Simulation summary

CdRh2Sn (Fm-3m) by r²SCAN -> formation energy per atom -0.38 eV atom⁻¹
SnSi5P8 (Pm) by r²SCAN (remark: doubtful: the gap is so narrow that the bands may be inverted) -> harmonic average of the effective mass of holes over crystal directions 0.763 mₑ
Al3P2N (P-4m2, #115) by PBEsol -> static dielectric constant 12.1
WNbZrSnS8 (P-1, #2) by HSE06 -> computed E_g 0.00 eV
Ta4Pd3Pt3 (Cmmm) by LDA (remark: doubtful: it includes the strain energy of another functional's geometry) -> formation energy per atom -0.50 eV atom⁻¹
Rb2ScGaBr6 (R-3, #148) by HSE06 -> formation energy per atom -1.72 eV atom⁻¹
2H-ZnS by Stillinger-Weber (force field) -> average volume per atom 19.7 A^3/atom [experiment: volume 19.81 Å³/atom (diffraction)]
MgTiZn2 (Fm-3m) by BEEF-vdW -> formation energy per atom -0.10 eV atom⁻¹
Sc2AgGa3 (P3m1) by HSE06 -> formation energy per atom -0.57 eV atom⁻¹
WC-type MoP by PBEsol+DMFT -> maximum PM-phase persistent d-shell moment 0.094 Bohr magnetons, largest unscreened (instantaneous) d-shell local moment 1.716 Bohr magnetons, quasiparticle mass enhancement factor m*/m_b 1.090
HfW2MoSi4 (Pm, #6) by MACE-MPA-0 (machine-learned potential) -> wavenumber of the lowest-lying optical phonon at the Brillouin zone centre (negative if imaginary) 62.46 cm⁻¹
Na4Zn (I4/mmm, #139) by HSE06 -> computed E_g 0.00 eV